Simulation summary

In experiments on NiP (Pbca), the volume is 12.72 Å³/atom (diffraction).
Q: What does PBE give for NiP [Fm-3m]?
A: The volume per atom is 16 Å³ per atom.

Q: What does r2SCAN+U give for Rb2CaVF6 [Fm-3m] (remark: the magnetic order is undecided)?
A: The net spin moment is 0.3 μB per atom.

Task: estimate the r2SCAN+rVV10 result for Rb2PuCl6 [P63mc].
Answer: calculated smallest valence-to-conduction band separation at the same k-point 1.22 eV

Q: What does r²SCAN give for Re3Al [Fm-3m]?
A: The volume per atom is 14 Å³ per atom.

Q: What does HSEsol give for zinc-blende AlP [F-43m]?
A: The net spin moment is 0.0 μB per atom.

Q: What does RPBE give for Ti2MoSi6 [C222] (compare: mixture)?
A: The RPBE band gap is 0.00 eV.

Task: estimate the DD-RSH-CAM with spin-orbit coupling result for MgHgSiS4 [I-4].
Answer: calculated Eg 3.9 eV

Task: estimate the r2SCAN+U result for CsFe2F7 [P4/mmm].
Answer: net spin moment 0.0 μB per atom

Task: estimate the HSE06 result for Na2CS3 [C2/c].
Answer: calculated smallest valence-to-conduction band separation at the same k-point 2.82 eV

Q: What does PBE give for CsMgP [P63/mmc]?
A: The net spin moment is 0.0 μB per atom.

Task: estimate the HSE06 result for CsNbBr6 [F-43m].
Answer: calculated smallest valence-to-conduction band separation at the same k-point 2.31 eV

Task: estimate the HSE06+D3 result for Mg3SbAs [C2/m].
Answer: formation energy -0.6 eV atom⁻¹

Q: What does r²SCAN give for Li5Mn4Sb4 [P4mm]?
A: The mass density is 4.57 g/cc, the atomisation energy per atom is 2.84 eV atom⁻¹ and the electronic DOS g(EF) is 0.34 per eV per atom.

Task: estimate the DD-RSH-CAM with spin-orbit coupling result for BiTeF [P63mc].
Answer: calculated minimum direct energy gap less the fundamental gap with the dielectric-dependent range-separated hybrid DD-RSH-CAM 0.28 eV

Task: estimate the r²SCAN result for NaSi2BO6 [I-4].
Answer: volume per atom 12 Å³ per atom

Task: estimate the PBE result for DyMg4 [P21/m] (NSP calculation).
Answer: G 18 GPa and Young's modulus 47 GPa

Task: estimate the r²SCAN result for VFeAs2 [Pmc21].
Answer: formation energy -0.3 eV atom⁻¹

Task: estimate the r²SCAN result for CsFeRuAs2 [P4/nmm].
Answer: volume per atom 24 Å³ per atom

Q: What does PBE give for Ba2AlSbO6 [Fm-3m]?
A: The calculated Eg is 1.2 eV.

Q: What does r2SCAN+rVV10 give for NaSrBi [Pnma]?
A: The calculated Eg is 0.9 eV.

Task: estimate the r2SCAN+D4 result for (NO)(SO3Cl) [P21/c].
Answer: net spin moment 0.0 μB per atom

Task: estimate the r2SCAN+U result for quadruple perovskite CaCu3Mn4O12.
Answer: net spin moment 0.5 μB per atom

Task: estimate the r²SCAN result for BaAl3Ge3 [Pm-3n].
Answer: formation energy -0.3 eV atom⁻¹

Task: estimate the r²SCAN result for LuMn5Bi6 [R-3m].
Answer: net spin moment 1.7 μB per atom

Task: estimate the r²SCAN result for ordered Fe3Ge0.5Si0.5 [P4/mmm].
Answer: net spin moment 1.8 μB per atom

Task: estimate the r2SCAN+rVV10 result for LiBePS4 [P-42c].
Answer: formation energy -0.8 eV atom⁻¹

Task: estimate the HSE06 result for delafossite LaCuO2 [R-3m].
Answer: calculated Eg 3.9 eV

Task: estimate the r²SCAN result for Sr2InTaO6 [R-3].
Answer: mass density 7.00 g/cc, energy above the convex hull of competing phases 6 meV atom⁻¹ and atomisation energy per atom 6.07 eV atom⁻¹

Q: What does r2SCAN+rVV10 give for Rb2TlIn2 [I4/mmm]?
A: The calculated Eg is 0.4 eV.

Task: estimate the r²SCAN result for BaLaCuO2(BO3) [P4bm].
Answer: formation energy -2.7 eV atom⁻¹

Task: estimate the r2SCAN+rVV10 result for NiPuO2(OH)4·2H2O [I4].
Answer: mass density 5.14 g/cc, energy above the convex hull of competing phases 56 meV atom⁻¹ and atomisation energy per atom 4.20 eV atom⁻¹

Experiment gives CdS (F-43m) a density of 4.82 g/cm³ (cubic).
Q: What does r²SCAN give for zinc-blende CdS [F-43m]?
A: The mass density is 4.72 g/cc and the energy above the convex hull of competing phases is -413 meV atom⁻¹.